Calculated properties

BaSr3SSe3 [Pmmm]
functional: r2SCAN+D3(BJ)-ATM
volume per atom: 31.1 Å^3/atom

TiAl3-type Pd3In [I4/mmm], -1% biaxial strain in the (110) plane
functional: PET-OMAD-S (machine-learned potential)
volume per atom: 15.5 Å^3/atom

δ-CsPbI3 [Pnma]
functional: r2SCAN
volume per atom: 46.6 Å^3/atom
lab value: volume 47.46 Å³/atom (295 K, diffraction)

Ga₂N₂NbTi₃ [P3m1]
functional: MACE-MPA-0 (machine-learned potential)
volume per atom: 13.3 Å^3/atom

AuIn₃Sb₂Te₂ [P-4m2]
functional: SevenNet-0 (machine-learned potential)
volume per atom: 35.8 Å^3/atom

AuCu₂Li [P4/mmm]
functional: PET-OMAD-S (machine-learned potential)
volume per atom: 12.8 Å^3/atom

vacancy-ordered double perovskite Cl₆Cs₂Hf
functional: r2SCAN+D3(BJ)-ATM
volume per atom: 31.0 Å^3/atom

Ag₂GeMgSSe₃ [Cm]
functional: HSE06
volume per atom: 25.2 Å^3/atom

F₃H₂P [Cmcm], at 1 GPa
functional: HSE06+D3
volume per atom: 10.9 Å^3/atom

AgGa₂LiTe₄ [I-4], +2.4% uniaxial strain along [110]
functional: r2SCAN
volume per atom: 30.6 Å^3/atom

Mn₃Sn₂Ti₆Tl [Cmmm]
functional: LDA
volume per atom: 15.5 Å^3/atom

C₆NbVW₄ [P-6m2]
functional: r2SCAN
volume per atom: 10.4 Å^3/atom